Simulation summary

| Formula | Space group | Case | Functional | Atomic volume [Å³/atom] | expt. |
|---|---|---|---|---|---|
| tetragonal GaGeTaO6 | P4_2nm | under an applied pressure of 7.5 GPa | SevenNet-0 (machine-learned potential) | 10.3 | - |
| tetragonal RbHf2PCl6 | P4/mmm | - | PET-OMat-S (machine-learned potential) | 25.8 | - |
| B20 RuSi | - | - | PET-OMat-S (machine-learned potential) | 13.3 | - |
| cubic zirconium nitride ZrN2 | Fm-3m | under an applied pressure of 6 GPa | DFT (PBEsol) | 11.2 | - |
| rhombohedral In2NAs | R3m | - | MACE-MPA-0 (machine-learned potential) | 22.3 | - |
| Y4CdAs4S | R3m | +1% uniaxial strain along [0001] | DFT (PBE) | 32.6 | - |
| rocksalt RbBr | Fm-3m | under an applied pressure of 0.5 GPa | DFT (r2SCAN) | 40.2 | RbBr (Fm-3m) at ambient pressure: volume = 40.65 Å³/atom (diffraction) |
| GeBiGa3Te7 | P3m1 | +0.75% biaxial strain in the (0001) plane | r2SCAN+rVV10 | 28.9 | - |
| cubic Ba2BiTaO6 | Fm-3m | -2% uniaxial strain along [001] | PET-OMat-S (machine-learned potential) | 16.2 | - |
| PdNiGeSi | P4mm | - | PET-OMat-S (machine-learned potential) | 13.9 | - |
| trigonal titanium tin sulfide TiSn2S6 | P-3m1 | under an applied pressure of 3 GPa | rev-vdW-DF2 | 20.2 | - |
| IrCo3Si4 | R3 | -2% biaxial strain in the (0001) plane | MACE-MPA-0 (machine-learned potential) | 11.2 | - |